## Au2TeS (space group Cm)
r2SCAN + SOC results
remark: The undoped crystal's own electrons and holes change the coefficient by 10 μV/K or more up to 10²⁰ per cm³ at 300 K, up to 10²¹ at 600 K and up to 10²¹ at 900 K, and the second set's often at heavier doping and lower temperature too. Those values, of which some even have their sign reversed, hang on the overlap, and on giving electrons and holes the same relaxation time. r2SCAN can close a real gap. HSE06 gives these bands no gap
intrinsic carrier conc. (T = 300 K): 1.4e+20 cm⁻³
intrinsic carrier conc. (T = 600 K): 1.8e+20 cm⁻³
intrinsic carrier conc. (T = 900 K): 2.3e+20 cm⁻³

## Cs$_{3}$Na$_{2}$SnP$_{3}$ (space group Cmce, #64), calculated at 300 K
r2SCAN+rVV10 results
phonon frequency at which cumulative κ$_{lat}$ reaches 50% of the total: 27 cm-1
phonon frequency at which cumulative κ$_{lat}$ reaches 90% of the total: 96 cm-1

## MgIn2S4 (space group Fd-3m), holes
r2SCAN + SOC results
S (900 K, doping 1e+18 cm⁻³): 860 uV/K
S (900 K, doping 1e+19 cm⁻³): 662 uV/K
S (900 K, doping 1e+20 cm⁻³): 463 uV/K
S (900 K, doping 1e+21 cm⁻³): 264 uV/K

## BaCa$_{2}$PdO$_{5}$ (space group Immm, #71)
r2SCAN + SOC results
remark: The undoped crystal's own electrons and holes change the coefficient by 10 μV/K or more up to 10²⁰ per cm³ at 300 K, up to 10²¹ at 600 K and up to 10²¹ at 900 K, and the second set's often at heavier doping and lower temperature too. Those values, of which some even have their sign reversed, hang on the overlap, and on giving electrons and holes the same relaxation time. r2SCAN can close a real gap. HSE06 gives these bands a gap of 1.29 eV
a-axis electrical conductivity per relaxation time σ/τ of the undoped material at 300 K: 13 ×10¹⁸ per Ω m s
a-axis electrical conductivity per relaxation time σ/τ of the undoped material at 600 K: 38 ×10¹⁸ per Ω m s
a-axis electrical conductivity per relaxation time σ/τ of the undoped material at 900 K: 72 ×10¹⁸ per Ω m s
ratio of b-axis electrical conductivity to relaxation time at 300 K without doping: 1.3 ×10¹⁸ per Ω m s
ratio of b-axis electrical conductivity to relaxation time at 600 K without doping: 2.4 ×10¹⁸ per Ω m s
ratio of b-axis electrical conductivity to relaxation time at 900 K without doping: 3.1 ×10¹⁸ per Ω m s

## Ba$_{3}$Ga$_{3}$NbSi$_{2}$O$_{14}$ (space group P321, #150), negative charge carriers (e⁻)
HSE06 + SOC results
S (600 K, doping 1e+18 cm⁻³): -688 uV/K
S (600 K, doping 1e+19 cm⁻³): -490 uV/K
S (600 K, doping 1e+20 cm⁻³): -295 uV/K
S (600 K, doping 1e+21 cm⁻³): -114 uV/K

## Ba$_{3}$AsN (space group C2/m, #12), holes in the valence band
r2SCAN + SOC results
S (300 K, doping 1e+18 cm⁻³): 367 uV/K
S (300 K, doping 1e+19 cm⁻³): 183 uV/K
S (300 K, doping 1e+20 cm⁻³): 64 uV/K
S (300 K, doping 1e+21 cm⁻³): 62 uV/K

## LiVSi$_{2}$O$_{6}$ pyroxene
r2SCAN+U and HSE06 results
highest polar LO phonon frequency: 1185 cm-1

## Ga-1212 (Sr$_{2}$YCu$_{2}$GaO$_{7}$)
r2SCAN and HSE06 results
remark: signs depend on the cell's orientation
piezoelectric modulus d$_{15}$: 3.7 pC/N
piezoelectric modulus d$_{24}$: 0.4 pC/N
piezoelectric modulus d$_{31}$: 2.4 pC/N
piezoelectric modulus d$_{32}$: 0.0 pC/N
piezoelectric modulus d$_{33}$: -3.1 pC/N

## Na$_{3}$Mg(CO$_{3}$)(PO$_{4}$) (space group P2$_{1}$/m, #11)
DFT-r2SCAN results
average on-site force constant of Na: 55 N/m
average on-site force constant of Mg: 170 N/m
average on-site force constant of C: 911 N/m
average on-site force constant of P: 1042 N/m
average on-site force constant of O: 361 N/m

## Mn2FeNbO6 (space group R3), at 600 K
r2SCAN+U results
κ$_{L}$ along a: 2.9 W/m-K
lattice thermal conductivity along [010]: 2.9 W/m-K
lattice thermal conductivity along the c axis: 2.6 W/m-K

## pilsenite (Bi$_{4}$Te$_{3}$) (space group R$\bar{3}$m, #166)
r2SCAN + SOC results
remark: The undoped crystal's own electrons and holes change the coefficient by 10 μV/K or more up to 10¹⁹ per cm³ at 300 K, up to 10²⁰ at 600 K and up to 10²⁰ at 900 K, and the second set's often at heavier doping and lower temperature too. Those values, of which some even have their sign reversed, hang on the overlap, and on giving electrons and holes the same relaxation time. r2SCAN can close a real gap
relaxation-time-normalized electrical conductivity of the undoped crystal at 300 K: 6.8 ×10¹⁸ per Ω m s
relaxation-time-normalized electrical conductivity of the undoped crystal at 600 K: 13 ×10¹⁸ per Ω m s
relaxation-time-normalized electrical conductivity of the undoped crystal at 900 K: 23 ×10¹⁸ per Ω m s

## spinel ZnGa2O4 (space group Fd-3m)
DFT-r2SCAN results
clamped-ion dielectric permittivity ε(∞): 3.85
ionic contribution to the dielectric constant: 6.70
refractive index: 1.96
birefringence: 0.000
reflectivity below the band gap: 0.105
α$_{el}$: 8.39 Å³ per formula unit
lab value: electronic permittivity = 3.78 (single crystal, infrared ellipsometry), refractive index = 2.074 (spinel, single crystal, at 300 nm, ellipsometry)